Calculated properties

- tetragonal TiNbO4 (space group No. 115): DFT-PBEsol volume 10 Å³ per atom
- RuCoNiSi6 (space group Imm2): DFT-PBEsol volume 13 Å³ per atom
- tetragonal V4CuAs (space group No. 124): DFT-PBE volume 14 Å³ per atom
- orthorhombic Sr2CaTi3O9 (space group No. 65): DFT-PBE volume 12 Å³ per atom
- BaSrTi2O6 (space group P4/mmm), P4/mmm order with 33% unlike pairs: SevenNet-0 (machine-learned potential) volume 13 Å³ per atom
- monoclinic SiO2 (silicon(IV) oxide) (space group No. 5), +1% biaxial strain in the (001) plane: DFT-PBE volume 18 Å³ per atom [expt.: unstrained SiO2 (P3221): volume = 13.03 Å³/atom (diffraction)]
- B11 ZrAg: DFT-PBEsol volume 19 Å³ per atom [expt.: volume = 19.85 Å³/atom (diffraction)]
- orthorhombic TeMoO6 (space group No. 65): PET-MAD-S 1.6 (machine-learned potential) volume 15 Å³ per atom
- B20 cobalt monogermanide: DFT-PBEsol volume 12 Å³ per atom
- Hf2N2O (space group I4/mmm): SevenNet-l3i5 (machine-learned potential) volume 17 Å³ per atom
- monoclinic TiIrPd2Si4 (space group No. 6), -2% biaxial strain in the (001) plane: DFT-PBEsol volume 14 Å³ per atom
- B2 caesium bromide: DFT-r2SCAN volume 40 Å³ per atom
- rhombohedral Si4C3 (space group No. 166): DFT-PBEsol volume 11 Å³ per atom
- monoclinic PbSi5C5Sn (space group No. 8): DFT-PBE volume 15 Å³ per atom
- trigonal Cd4Zn2S3Se3 (space group No. 156): DFT-PBEsol volume 24 Å³ per atom
- face-centered cubic metallic lithium, +3% biaxial strain in the (111) plane: DFT-PBEsol volume 21 Å³ per atom [expt.: unstrained Li (Fm-3m): volume = 21.35 Å³/atom (diffraction)]